DFT results

With r²SCAN's bands fitted to HSE06's (with spin-orbit coupling), we obtain for Ag1 Au1 Cu1 Te6 Y3 [P3m1, No. 156] a band-gap energy of the bands employed, from HSE06 with spin-orbit coupling (SOC) of 0.68 eV.
Calculations on Ag1 Co1 Pd2 [P6̄m2, No. 187] with r2SCAN yield a formation energy per atom of 0.0 eV/atom.
Calculations on Gd1 K1 S2 [R3̄m, No. 166] with HSE06 yield a computed smallest direct band-gap energy Eg,dir of 3.31 eV, a D_calc of 4.06 g/cm³ and an energy above the lowest-energy combination of other phases of -190 meV/atom. Experimentally, Gd1 K1 S2 (R-3m) has an optical gap of 3.76 eV (at room temperature, from photoluminescence excitation spectra, on an Eu-doped single crystal).
Calculations on Bi2Mn2O7 [Fd-3m] (double counting: following, bands: pbesol, kelvin: 600, wavelength: 633) with PBEsol+DMFT at 600 K with no U on the anions, paramagnetic, at long wavelengths yield a DMFT refractive index n in the long-wavelength limit of 3.07.
Calculations on Ag3 Au4 Pd5 [Pmm2, No. 25] with the Boltzmann equation for a metal (on r²SCAN's electron-phonon coupling, with PBEsol's spin-orbit correction) yield a r2SCAN electron mean free path at 300 K, including any spin-orbit correction of 59.3 nm, a phonon contribution to the electrical resistivity at 300 K at the r2SCAN level, with any spin-orbit coupling (SOC) correction included of 4.17 μΩ-cm, a ρ(300 K) for 8 nm × 8 nm wire (r2SCAN, SOC-corrected where applicable) of 37.0 μΩ-cm, a τ_Drude(300 K) of 74.8 fs, a resistivity anisotropy ρ_max/ρ_min (r2SCAN, with any spin-orbit correction) of 1.61 and an electrical resistivity due to phonon scattering at 300 K in the direction of highest conductivity (r²SCAN plus any spin-orbit coupling correction) of 3.63 μΩ-cm.
Calculations on ilmenite-type TiSnO₃(0001) surface with r²SCAN+rVV10 yield an ionization energy of 4.9 eV.
With HSE06+D3, we obtain for Be3 Br2 I4 [I4̄2d, No. 122] a formation energy per atom of -0.8 eV/atom.
With r²SCAN+rVV10, we obtain for H6 Na2 Pd1 [Fm3̄m, No. 225] a computed bandgap energy of 3.1 eV.